Crystal; Space group; Case; lab value; Functional; Remark; Result
Mn3Nb2Ti; No. 123; +1% uniaxial strain along [100], other dimensions held; -; SevenNet-l3i5 (machine-learned potential); -; "strain energy Es 1.097 meV atom⁻¹; uniaxial stress (+ tensile, − compressive) 2.486 GPa"
AgCuCo4Ti6; No. 139; -; -; optPBE-vdW; -; ΔEf -0.3 eV per atom
In2Ge2Te7; Fd-3m; -; -; PBEsol; without LO-TO splitting; highest Γ-point phonon frequency 159 1/cm
AlGa2AsSe2S; No. 8; -; -; HSE06; -; V/N 24 Å3/atom
Cu5Au3; No. 65; -2.4% biaxial strain in the (001) plane; -; EAM (force field); -; V/N 13 Å3/atom
WMo2Se6; No. 8; at 1 GPa; -; HSE06+D3; without LO-TO splitting; highest Γ-point phonon frequency 364 1/cm
BiNi4In4Sb3; No. 215; -; -; LAK; doubtful: it includes the strain energy of another functional's geometry; mixing energy relative to InNiSb and InNiBi in the F-43m structure 2.711 meV atom⁻¹
MgCaS2; No. 63; -; -; HSE06; -; ΔEf -1.9 eV per atom
wurtzite InP; P63mc; -3% biaxial strain in the (10-10) plane; InP (P63mc): band gap = 1.42 eV (nanostructure, 300 K, photoluminescence); r2SCAN; -; theoretical energy gap 1.2 eV
D022 Al3Ti; No. 139; -; -; revTPSS; -; V/N 16 Å3/atom
Li3BiS4; I-42m; -; -; HSE06; -; electron band mass 0.76 m₀
Hg2ZnRb3Cs3Te3; No. 44; -; -; PBEsol; -; "mean clamped-ion dielectric constant 6.646; zero-frequency electronic refractive index (directional average) 2.578"